Simulation summary

| formula | space group | case | functional | remark | result | experimental value |
|---|---|---|---|---|---|---|
| GaB4N3As2 | Cm, #8 | - | rev-vdW-DF2 | - | formation enthalpy -0.20 eV atom⁻¹ | - |
| Al2Sn | I4/mmm, #139 | - | PET-OMAD-S (machine-learned potential) | doubtful: it relaxed to a cell whose proportions differ from the given one's by over 8% | single-crystal elastic constant C44 12.93 GPa; Poisson's ratio (Hill) 0.412; polycrystalline longitudinal elastic wave velocity v_l 3.959 km s⁻¹; S-wave velocity of the polycrystalline material 1.529 km s⁻¹; Debye temperature from elastic wave velocities 190.7 K | - |
| wurtzite aluminum phosphide | P63mc, #186 | -2.4% biaxial strain in the (11-20) plane | r²SCAN | - | mean atomic volume 19.9 Å³/atom | - |
| half-Heusler LiMgBi | - | - | HSE06@PBE | - | computed band gap 1.33 eV | band gap 0.4 eV (antifluorite type) |
| rutile germanium dioxide | P42/mnm, #136 | - | PBE | - | K_0 202 GPa | bulk modulus 259 GPa (single crystal, ultrasonics) |
| brookite TiO2 | Pbca | - | GFN1-xTB (tight binding) | - | frequency of the lowest Γ-point optical mode (negative values denote imaginary frequencies) 84.60 cm^-1 | - |
| ordered W0.5Mo0.5Se2 | - | freestanding sheet, +3% biaxial strain in its plane | PBEsol | - | E(ε) − E(0) 23.30 meV/atom; average in-plane stress (tensile positive) 3.940 N/m | - |
| BaFeO3 | Pm-3m, #221 | spins ferromagnetic | BLYP | - | computed band gap 0.00 eV | - |
| Ca2TiSnO6 | Amm2, #38 | - | MACE-MPA-0 (machine-learned potential) | - | frequency of the lowest Γ-point optical mode (negative values denote imaginary frequencies) -35.32 cm^-1 | - |
| Ge4SiC3 | P3m1, #156 | - | PBE | - | mean atomic volume 14.8 Å³/atom | - |
| Be15Tm6Fe8 | Fm-3m, #225 | - | PBE | - | mean atomic volume 12.6 Å³/atom | - |
| Fe5Co2Ni3 | P2/m, #10 | -1% uniaxial strain along [010] | MEAM (force field) | - | mean atomic volume 11.4 Å³/atom | - |
| Sc4In3N7 | C2/m | - | optB88-vdW | - | conduction-band effective mass 0.90 m₀ | - |
| germanium telluride | P63/mmc, #194 | - | rev-vdW-DF2 | - | formation enthalpy -0.04 eV atom⁻¹ | GeTe (R3m): formation enthalpy -0.169 eV/atom (298 K) |
| RuCuAl | Imma, #74 | - | PET-OMat-S (machine-learned potential) | - | Hill-averaged shear modulus G_H 57.68 GPa; Hill Young's modulus E_H 155.3 GPa; Poisson's ratio (Hill) 0.346; polycrystalline longitudinal elastic wave velocity v_l 5.734 km s⁻¹; S-wave velocity of the polycrystalline material 2.780 km s⁻¹; Debye temperature from elastic wave velocities 384.0 K | - |
| WPb2 | P6222, #180 | - | LAK | doubtful: it includes the strain energy of another functional's geometry | formation enthalpy 1.34 eV atom⁻¹ | - |